Crystal, Space group, System, Functional, Remark, Result, lab value
NiCuGaAl, F-43m, -, r2SCAN+rVV10, -, mean atomic volume 12.2 Å³/atom, -
Rb4HClBr2, P2/m, "uniaxial ε_[001] = -3%, ε⊥ = 0", r²SCAN, -, theoretical lowest direct band-gap energy E_dir 4.275 eV, -
Cu4La, I4/mmm, -, PET-OMat-S (machine-learned potential), -, mean atomic volume 17.0 Å³/atom, Cu4La (I-4m2): volume 16.92 Å³/atom (diffraction)
Al3CoTa2, R-3m, -, PBEsol, without LO-TO splitting, highest optical phonon frequency at Γ 552 cm^-1, -